Computed values

Compound; Space group; System; measured; Functional; Remark; Result
ordered Sb2Se1.5Te1.5; P-1, no. 2; P replacing Se (6-fold site), 1 in every 9 substituted; -; PET-OMAD-S+D3(BJ) (machine-learned potential); -; substitution energy 0.92 eV
ordered Ge0.25Si0.75O2; C2, no. 5; neutral vacancy on the Si sublattice (site 2 of 2), pure-element reservoirs, 24-atom supercell; -; PET-OMat-S (machine-learned potential); -; defect formation energy 15.27 eV
Ge2Sn; P3m1, no. 156; neutral F at an interstitial site, 24-atom supercell, Ge-rich conditions; -; SevenNet-0 (machine-learned potential); -; defect formation energy -1.97 eV
YSc5N6; C2/m; neutral N vacancy (next to 6 Sc), 36-atom cell, from the pure elements; -; r2SCAN meta-GGA; -; defect formation energy 3.95 eV
C2N3Nb4V; P-6m2, no. 187; -; -; TPSS; -; density of states within about 0.4 eV of the Fermi level 0.484 states/eV per atom
AlK8LiP4; C2/m, no. 12; Ge replacing P (8-fold site), 12.5% Ge-doped; -; DFT (PBE); doubtful: the moment doesn't fit the electron count, so bands are partly filled on this k-mesh; "net spin moment of the cell 1.111 μB; largest spin moment on one atom 0.151 μB"
AlBaHSi (11-20); P3m1, no. 156; film 4.3 angstroms in thickness; -; DFT (PBE); -; ionization energy 3.71 eV
CoNiSi4; P4/mmm, no. 123; Zn replacing Co, 1 in every 4 substituted; -; revPBE; doubtful: it includes the strain energy of another functional's geometry; substitution energy 3.50 eV
CuScSi; P31m, no. 157; Ta replacing Sc, 1 in every 9 substituted; -; DFT (PBEsol); -; substitution energy 1.21 eV
rutile titanium dioxide (100); -; film 4.6 angstroms in thickness; -; DFT (PBE); -; "mean distance to the nearest neighbour 1.824 Å; distance between the film's outermost nuclei 4.142 Å; shortest distance between two atoms 1.813 Å"
ordered Hf0.5Zr0.5O2; P21, no. 4; -; -; DFT (PBE); -; energy of formation -3.45 eV/atom
GeSb2Te4; R-3m; Sn substituting for Ge, 1 in 4; -; r2SCAN meta-GGA; -; density of states within about 0.4 eV of the Fermi level 0.452 states/eV per atom
AgCu2Pt; Pmm2, no. 25; Mn replacing Cu (next to 2 Ag, 6 Cu and 4 Pt), 25% Mn-doped; -; DFT (PBEsol); -; "density of states within about 0.4 eV of the Fermi level 0.399 states/eV per atom; spin polarisation near the Fermi level -3.85 %; net spin moment of the cell 4.154 μB; largest spin moment on one atom 3.672 μB"
AgInS2; Pna21; (010) surface, 8.2 Å film; bulk AgInS2 (Pna21): band gap = 2.01 eV (10 K, photoluminescence); r²SCAN+rVV10; -; calculated band gap 1.64 eV
AsBrTa; R3m, no. 160; -; -; DFT-LDA; doubtful: it includes the strain energy of another functional's geometry; energy of formation -0.53 eV/atom
ordered PbS0.4Se0.6 (110); C2/m, no. 12; film 12.3 angstroms in thickness; -; DFT (PBE); -; ionization energy 4.75 eV
ordered Sc0.5Al0.5N; P3m1, no. 156; neutral N self-interstitial, periodic cell with 36 atoms; -; DFT (PBEsol); -; largest shift of a host atom 0.732 Å
orthorhombic platinum silicide; -; -; formation enthalpy = -120 kJ/mol (298.15 K); r2SCAN meta-GGA; doubtful: it includes the strain energy of another functional's geometry; energy of formation -0.68 eV/atom
NaBa2O6Cl; Fm-3m; -; -; DFT (PBEsol); doubtful; hole mass (harmonic mean over directions) 1.885 m_e
gallium arsenide (GaAs); -; -; band gap = 1.42 eV (sphalerite, 298 K); HSE06@PBE; -; calculated smallest direct gap 0.773 eV
indium antimonide (InSb); -; (110)-cut slab, thickness ≈ 9 Å; -; DFT (PBE); -; electron affinity 3.87 eV
C5GeSi6; P31m, no. 157; Bi replacing Si (site 2 of 3), 5.56% Bi-doped; -; DFT (PBE); doubtful: the moment doesn't fit the electron count, so bands are partly filled on this k-mesh; "net spin moment of the cell 0.775 μB; largest spin moment on one atom 0.097 μB"
N2TaW (100); Imm2, no. 44; film 8.8 angstroms in thickness; -; vdW-DF; doubtful: it includes the strain energy of another functional's geometry; surface energy 2.24 J/m2
CaF2-type cobalt disilicide (111); -; film 12.4 angstroms in thickness; -; DFT (PBE); -; density of states within about 0.2 eV of the Fermi level 0.532 states/eV per atom
Ga2Pt9Sn; P-3m1, no. 164; -; -; PET-OMat-S (machine-learned potential); -; volume 15.8 Å³/atom
rhombohedral Bi; R-3m; (0001) surface, 3.9 Å film; Bi (phase not stated): mean surface energy = 0.55 J/m² (523 K, approximate value); r2SCAN meta-GGA; -; surface energy 0.15 J/m2
ordered W0.5Mo0.5; Cmmm, no. 65; -; -; SevenNet-0 (machine-learned potential); -; energy of formation -0.04 eV/atom
CuPt-ordered In0.5Ga0.5As (11-20); -; film 4.2 angstroms in thickness; In0.5Ga0.5As (alloy, F-43m): band gap = 0.72 eV (polycrystal, 300 K, direct, n = 5e16 to 2.5e18 cm-3, photoconductivity); r2SCAN meta-GGA; -; calculated band gap 1.83 eV
RhRu2 (001); Cmcm, no. 63; film 8.5 angstroms in thickness; -; DFT (PBEsol); -; work function 5.22 eV
CdO2Pd (110); Pmna, no. 53; film 3.5 angstroms in thickness; -; r2SCAN meta-GGA; -; ionization energy 5.64 eV
WC-type TaC; P-6m2; Ti substituting for Ta, 1 in 18; -; r2SCAN meta-GGA; -; substitution energy 0.08 eV
MgCuAs; P4/nmm; (001) surface, 18.7 Å film; -; rev-vdW-DF2; -; work function 3.42 eV